Calculations on TaReMo2P4 (tantalum rhenium molybdenum phosphide) (Pmm2, No. 25) (ε_biax = +1% in the (001) plane) with PBE yield a mean atomic volume of 14.9 Å³ per atom.
With rev-vdW-DF2, we obtain for h-BN (P6_3/mmc, No. 194) a calculated band gap of 3.54 eV. When BN (P63/mmc) is measured, the band gap is 5.97 eV (hexagonal, single crystal).
With PBE+U, we obtain for La5MnOs3O16 (lanthanum manganese osmium oxide) (P-1, No. 2) an a-axis length of 5.703 Å, a lattice parameter b of 5.711 Å and a c-axis length of 10.24 Å.
Calculations on an atomically thin sheet of GdYBr6 (gadolinium yttrium bromide) (in-plane εxx = εyy = -1%) with PBE yield an ionization potential (IP) of 7.52 eV.
With PBEsol, we obtain for Y2Pt2BiSb (R3m) a formation energy per atom of -1.15 eV per atom.
With PBE, we obtain for Ni6SiS2 (I4mm) a mean atomic volume of 12.4 Å³ per atom.
With PBE, we obtain for LaNi2Ge2 (lanthanum nickel germanide) (I4/mmm, No. 139) a density ρ of 7.560 g/cc, a mean distance to the closest neighbouring atom of 2.569 Å, an a-axis length of 4.217 Å, a c-axis length of 9.919 Å and a La-site bond length averaged over the 16 nearest neighbours of 3.262 Å. Experimentally, it has a = 4.187, c = 9.918 Å (CeAl2Ga2 type).
With SevenNet-l3i5 (machine-learned potential), we obtain for Sc5InN6 (scandium indium nitride) (C2/m, No. 12) (+1% (001) biaxial strain, out-of-plane dimension fixed) a strain energy per atom of 3.243 meV per atom and a mean in-plane normal stress in the tension-positive convention of 4.287 GPa.
With BLYP, we obtain for SrMn2As2 (strontium manganese arsenide) (P-3m1, No. 164) a net magnetic moment μ of 0.00 Bohr magnetons per atom.
With MACE-MPA-0 (machine-learned potential), we obtain for GeHf3O8 (P3, No. 143) a formation energy per atom of -3.02 eV per atom.
Calculations on CuScO2 (copper scandium oxide) (P-6m2, No. 187) with rigid-ion Morse (force field) yield a mean atomic volume of 11.1 Å³ per atom. Measurements on CuScO2 (P63/mmc) find a volume of 12.74 Å³/atom (290 K, diffraction).
With PBEsol, we obtain for Bi2ClO4Y (P4/mmm, No. 123) (ε_biax = +2.25% in the (110) plane) a strain energy per atom of 7.910 meV per atom and a mean in-plane normal stress in the tension-positive convention of 3.560 GPa.